Within r2SCANh, ReBe16Sn15As32 (P-4) is found to have an average volume per atom of 22.1 Å³ per atom.
Within DFT (r2SCAN), huntite-type Al3B4O12Yb is found to have an average volume per atom of 8.9 Å³ per atom. As measured, it has a volume of 8.88 Å³/atom (diffraction).
Within DFT (r2SCAN), interstitial Mg in Co4Ni15Ge (P4/mmm) is found to have a net cell magnetic moment change ΔM for one added Mg atom of -0.85 μ_B.
Cr7N16Ru (P-6m2) was studied in DFT (r2SCAN), where its average volume per atom equals 8.1 Å³ per atom.
La3Sb2Te (Immm) was studied in r2SCAN+rVV10, where its compression modulus equals 59 GPa.
O32SbZr15 (P1) was studied in PBE0 (remark: the magnetic order is undecided), where its maximum atomic magnetic moment μ_max equals 0.14 μ_B and its magnetisation μ0M equals 0.02 T.
The (311) facet of CaMgNi4 (F-43m) (slab: large) was studied in RPBE, where its DFT (RPBE) adsorption energy for O* equals -1.14 eV.
Within r2SCAN, against HSE06's band edges, a Br interstitial in gamma-O2Te is found to have a donor ionisation energy (EC − ED) of 2.72 eV and an acceptor level above the VBM of 1.53 eV.
The (112) facet of Ni5PSi (P4/mmm) was studied in DFT (r2SCAN), where its r²SCAN adsorption energy of O equals -0.31 eV, its r²SCAN adsorption energy of N equals 0.01 eV and its r2SCAN adsorption energy of N relative to that of O equals 0.32 eV.
C3La2N6 (C2/m) was studied in r2SCAN+rVV10, where its net magnetic moment μ equals 0.00 μB/atom.
Within evGW0 from r2SCAN, ordered Mg0.25Cd0.75S (P-43m) is found to have a minimum vertical QP gap in eigenvalue-only self-consistent GW with fixed W (evGW0) of 3.27 eV.
An isolated S solute atom in trigonal C5V6 was studied in DFT (r2SCAN), where its E_sol(S_C) equals 0.46 eV, its enthalpy of solution of S substituting for C at the solubility limit equals 2.81 eV and its misfit volume of substitutional sulfur on the carbon sublattice equals 9.4 Å3.
Within derived from a search for surface states (r2SCAN+rVV10), chalcopyrite AgGaSe2 (I-42d) (remark: may differ on a face or cut of like energy) is found to have a surface-to-bulk band gap ratio (semilocal DFT) of 100 %.
Within r2SCANh, Ca8Ge7MnO24 (P-1) (remark: the magnetic order is undecided) is found to have a maximum atomic magnetic moment μ_max of 2.53 μ_B, a magnetisation μ0M of 0.09 T and an E(lowest non-FM order) − E(FM) of -1 meV per magnetic atom.
Within r2SCAN+U+rVV10, TmBiTe3 (R-3m) is found to have a formation enthalpy of -0.91 eV atom⁻¹.
Within r2SCAN+rVV10, CdP2Sr2 (Cmc2_1) is found to have an average volume per atom of 26.7 Å³ per atom.